DFT results

crystal	space group	system	theory	remark	result	observed
CuNi2Ti	P4/mmm	-	PBEsol+DMFT	-	largest persistent d-electron local moment in the paramagnet 0.072 μ_B; instantaneous d-shell moment (maximum over sites) 1.608 μ_B; quasiparticle mass enhancement factor m*/m_b 1.225	-
ZrHfPbBaO6	Cm	-	MS-B86bl	-	cell volume per atom 14.8 Å^3/atom	-
PtTi3Hf2	R-3m	-	MS-B86bl	-	cell volume per atom 18.2 Å^3/atom	-
CdCu2SiSe4	I-42m	-	DFT (LDA)	-	cell volume per atom 21.5 Å^3/atom	-
SnRh2Cr	I4/mmm	-1% axial strain in the [110] direction	SevenNet-l3i5 (machine-learned potential)	-	highest Γ-point phonon frequency of the simulation cell 229.9 cm-1; ΔE vs. the undeformed cell 0.648 meV atom⁻¹; applied uniaxial stress (σ > 0 for tension) -1.395 GPa	-
Cs2NaAsCl6	Fm-3m	-	hybrid DFT (HSE06)	-	calculated bandgap energy 3.94 eV	-
K4Be4AsP3	Imm2	-	SOGGA11	-	cell volume per atom 23.0 Å^3/atom	-
Cu2Ni	P-3m1	+1.5% axial strain in the [11-20] direction	hybrid DFT (HSE06)	without LO-TO splitting	top zone-centre optical mode 248 cm-1	-
CdSe	R3m	-	PET-MAD-S 1.6 (machine-learned potential)	without LO-TO splitting	top zone-centre optical mode 198 cm-1	-
AgPt3Ru2	P4/mmm	-	r2SCAN-L	-	cell volume per atom 15.3 Å^3/atom	-
MnBa2TeO6	Fm-3m	biaxially strained by +1.5% in the (001) plane, cell otherwise fixed	DFT (r2SCAN)	not the ground state	maximum local spin moment 4.365 μ_B; average in-plane normal stress (+ tensile, − compressive) 3.925 GPa	unstrained MnBa2TeO6 (Fm-3m): ordered moment = 4.34 μB (for Mn, 2.1 K, neutron powder diffraction)
C2H6Zn	P21/c	-	HSE06+D3	doubtful: two programs disagree under rVV10	lattice parameter a 3.979 angstrom; unit-cell edge length c 7.582 angstrom	a = 7.457 Å (single crystal, 150 K, single-crystal X-ray diffraction, on the paper's own axes)
ThHfI8	I-4m2	-	DFT (r2SCAN)	-	calculated bandgap energy 1.86 eV	-
BiVSr3O8	R3m	-	DFT (r2SCAN)	doubtful: two programs disagree under PBEsol	birefringence (n_e − n_o) -0.029	-
ScLuLa6O2	Fm-3m	-0.5% (001) biaxial strain	DFT (r2SCAN)	-	lowest ω_opt(Γ) (< 0 if imaginary) 42.27 cm-1	-
Pt2Nb5Ta3	Amm2	-	BEEF-vdW	-	electronic DOS in a window of about ±0.4 eV centered on the Fermi energy 1.081 states/eV per atom; energy relative to the composition-weighted average of Nb4Pt and Ta4Pt in their Fmmm forms 2.377 meV atom⁻¹	-